Computed values

Calculations on ScYO3 in R3c, no. 161 (-1.5% uniaxial strain along [0001]) with r²SCAN yield an electron effective mass m* of 1.11 m_e.

Experiment gives Si (Fd-3m) a bulk modulus of 97.8 GPa (single crystal, 293 K, from single-crystal elastic constants). With CHGNet 0.3.0 (machine-learned potential), we obtain for lonsdaleite Si an incompressibility of 85 GPa.

Calculations on YGaO3 in I4/mcm, no. 140 with GGA-PBE yield an average volume per atom of 11.3 A^3/atom.

With PET-MAD-S 1.6 (machine-learned potential), we obtain for LaY in P-6m2, no. 187 (at 2 GPa) (remark: without LO-TO splitting) a highest phonon wavenumber at q = 0 (without LO–TO splitting) of 106 cm⁻¹.

Calculations on tetragonal SrC2 with GW (G₀W₀@PBE) yield a calculated electronic band gap of 3.54 eV.

In the lab, unstrained AlH3 (R-3c) shows an optical gap of 3.72 eV (powder, UV-vis diffuse reflectance absorption edge). With GGA-PBE, we obtain for α-alane (AlH3) (+1% uniaxial strain along [0001]) a calculated electronic band gap of 2.09 eV.

With GGA-PBE, we obtain for Hg3Sb in Pmmm, no. 47 (at 2 GPa) a N(E) within ~0.2 eV of EF of 0.424 states/eV per atom and an average Fermi velocity of 9.207 10⁵ m/s.

Calculations on CaGa2As2 in R-3m, no. 166 (+1% uniaxial strain along [11-20]) with GGA-PBE yield a lowest ω_opt(Γ) (< 0 if imaginary) of 69.49 cm⁻¹.